* LaPd2Al (R-3m): optB88-vdW near-Fermi-level density of states (DOS, window half-width ≈ 0.2 eV) 0.566 states/eV per atom, average Fermi velocity 5.350 10⁵ m/s
* ScCuCoGa (F4̄3m), constrained to the ScIrCoGa lattice: WC near-Fermi-level density of states (DOS, window half-width ≈ 0.2 eV) 0.763 states/eV per atom, average Fermi velocity 3.707 10⁵ m/s, maximum spin magnetic moment on a single atom 0.000 μ_B
* ordered SrS₀.₅Se₀.₅ (P4/mmm): HSE06+BSE refractive index at λ = 589 nm from the Bethe–Salpeter equation 2.466
* ordered GeS₀.₅Te₀.₅ (Cm), ε_biax = +1.5% in the (100) plane: DFT-PBEsol (remark: without LO-TO splitting) highest-frequency Γ mode without LO–TO splitting 204 cm^-1
* ordered Sn₀.₅Ge₀.₅Se (Cm): revTPSS (remark: doubtful: it includes the strain energy of another functional's geometry) formation energy referenced to the I4/m phases of GeSe and SnSe 6.056 meV per atom
* MgCdZn₂S₄ (Cm): hybrid DFT (HSE06) longitudinal sound speed in the polycrystalline material 5.186 km s⁻¹, v_t (polycrystal) 2.623 km s⁻¹, Θ_D (elastic) 312.8 K
* wurtzite magnesium selenide (P6₃mc): PBE0 computed bandgap 4.28 eV [measured: MgSe (zinc blende, F-43m): band gap = 4.05 eV (300 K)]
* SrCo₂Ge₂ (I4/mmm), constrained to the SrRu₂Ge₂ lattice: BLYP near-Fermi-level density of states (DOS, window half-width ≈ 0.2 eV) 0.667 states/eV per atom, spin polarization around the Fermi energy -2.70 %, maximum spin magnetic moment on a single atom 0.711 μ_B
* Ca₂CoPtN₂ (Pmmm): DFT-PBEsol near-Fermi-level density of states (DOS, window half-width ≈ 0.4 eV) 0.512 states/eV per atom, maximum zone-centre phonon frequency ω_max of the modelled cell 986.8 cm^-1
* YScPd2 (Fm-3m): SCAN near-Fermi-level density of states (DOS, window half-width ≈ 0.2 eV) 0.574 states/eV per atom, average Fermi velocity 7.044 10⁵ m/s
* ordered Ge₀.₆Si₀.₄ (I4₁/amd): hybrid DFT (HSE06) (remark: without LO-TO splitting) highest-frequency Γ mode without LO–TO splitting 481 cm^-1
* Nb3Au (Pm-3n), +1% biaxial strain in the (110) plane, other dimensions held: hybrid DFT (HSE06) computed bandgap 0.00 eV [measured: unstrained Nb3Au (Pm-3n): band gap = 0 eV (a metal, no gap)]
* NbVAl (Imma): hybrid DFT (HSE06) V/N 15.4 Å³/atom
* rhombohedral lanthanum ferrite: PBEsol+SOC near-Fermi-level density of states (DOS, window half-width ≈ 0.2 eV) 0.587 states/eV per atom, maximum spin magnetic moment on a single atom 3.184 μ_B, maximum absolute site-resolved orbital moment m_orb 0.061 μ_B [measured: LaFeO3 (orthorhombic perovskite, Pnma): ordered moment = 3.9 μB (for Fe)]
* Na₂ScSbSe₄ (P2/m): MS0 computed bandgap 1.43 eV
* Lu2NiZn (Amm2): rev-vdW-DF2 V/N 19.8 Å³/atom